| Compound | Symmetry | Case | Method | Remark | Result | observed |
|---|---|---|---|---|---|---|
| MgLaIrGe2(100) | I-4m2 | 6.2 Å film | optB86b-vdW | - | work function 3.79 eV | - |
| LaY2Ni4Zn2 | C2/m | Gd-on-La substitution, 1 in 4 | DFT (PBEsol) | - | density of states within about 0.4 eV of the Fermi level 0.698 states/eV per atom; spin polarisation near the Fermi level -0.84 %; net spin moment of the cell 7.166 μB; largest spin moment on one atom 6.912 μB | - |
| InAlTe3(100) | P21/c | 12.4 Å film | DFT-LDA | - | ionization energy 5.63 eV | - |
| defect antifluorite Li6CoO4 | - | N-on-O substitution, 1 in 16 | DFT (PBEsol) | - | net spin moment of the cell 13 μB; largest spin moment on one atom 2.438 μB | - |
| Ca2PF(010) | Pmmn | 10.6 Å film | HSE06 hybrid DFT | doubtful: it includes the strain energy of another functional's geometry | surface energy 0.83 J/m2 | - |
| Ca2SnS4 | Ama2 | neutral S-site vacancy (site 3 of 3), 28-atom cell, from the pure elements | DFT-LDA | - | formation energy 1.48 eV | - |
| Pd2Pt3Te | C2/m | - | HSE06 hybrid DFT | - | bulk modulus 195 GPa | - |
| Ba2SrAl2As4(010) | C2/m | 6.2 Å film | HSE06 hybrid DFT | - | ionization energy 3.31 eV | - |
| SrFeO6I | P312 | (11-20) surface, 5.2 Å film | HSE06 hybrid DFT | not the ground state | mean distance to the nearest neighbour 1.843 Å; distance between the film's outermost nuclei 4.047 Å; shortest distance between two atoms 1.644 Å | - |
| AsSb2P3 | Cm | - | r²SCAN-L | doubtful: it includes the strain energy of another functional's geometry | formation energy 0.09 eV/atom | - |
| Ni3Au2CuSn6(10-10) | P-31m | 18.3 Å film | r2SCAN meta-GGA | - | calculated band gap 0.00 eV | - |
| WMo5N6 | R32 | - | TASK | - | density of states within about 0.4 eV of the Fermi level 0.519 states/eV per atom | - |
| La3ScO6 | Cmc21 | P-on-O substitution (site 1 of 4), 1 in 24 | HSE06 hybrid DFT | - | calculated widest gap near the Fermi level 2.650 eV; calculated gap between filled and empty levels 1.213 eV; net spin moment of the cell 1 μB; largest spin moment on one atom 0.451 μB | - |
| ceria (CeO2) | - | (110) surface plane, 9.5 Å film | r2SCAN meta-GGA | - | ionization energy 5.02 eV | CeO2 (Fm-3m): ionisation energy 8.1 eV (film, (100) face, photoelectron spectroscopy) |
| Mg2Zn2STe3 | Pm | - | DFT-LDA | - | calculated widest gap near the Fermi level 1.391 eV; calculated gap between filled and empty levels 1.391 eV | - |
| CaCu4In | F-43m | - | OFR2 | - | density of states within about 0.4 eV of the Fermi level 0.432 states/eV per atom | - |
| Ba4CuPt7 | C2221 | middle pair | GAM | - | density of states within about 0.4 eV of the Fermi level 0.426 states/eV per atom | - |
| Ca2Zn3Al(010) | Cm | 8.9 Å film | optB86b-vdW | - | density of states within about 0.2 eV of the Fermi level 0.641 states/eV per atom | - |
| Sc6Ge2N | Fm-3m | - | PET-MAD-S 1.6 (machine-learned potential) | - | Poisson's ratio (Hill average) 0.328; longitudinal speed of sound in a polycrystal 5.635 km/s; transverse speed of sound in a polycrystal 2.852 km/s; elastic Debye temperature 360.3 K | - |
| Ba2PdCuAl6 | R-3m | Ca-on-Ba substitution, 1 in 8 | r2SCAN meta-GGA | - | lattice constant a 6.619 Å; lattice constant c 17.79 Å; mean distance from the doped site to its 22 nearest neighbours 3.782 Å; change in volume per atom -1.194 % | - |
| WMo3S6Te2 | Pm | Re substituting for Mo (site 1 of 3), 1 in 6 | DFT-LDA | - | calculated widest gap near the Fermi level 0.334 eV; calculated gap between filled and empty levels 0.000 eV | - |
| TiV4Cr(010) | C2/m | 6.2 Å film | r²SCAN+rVV10 | - | density of states within about 0.2 eV of the Fermi level 1.339 states/eV per atom | - |
| TiNb4Mo5 | P4/mmm | (110) surface, 9.0 Å film | PET-MAD-S 1.6 (machine-learned potential) | - | surface energy 2.59 J/m2 | - |
| GdPd2Si2 | Fmmm | - | PBEsol+DMFT | - | largest lasting moment of a d shell in the paramagnet 0.017 μB; largest instantaneous moment of a d shell 0.754 μB; mass enhancement of the quasiparticles 1.012 | - |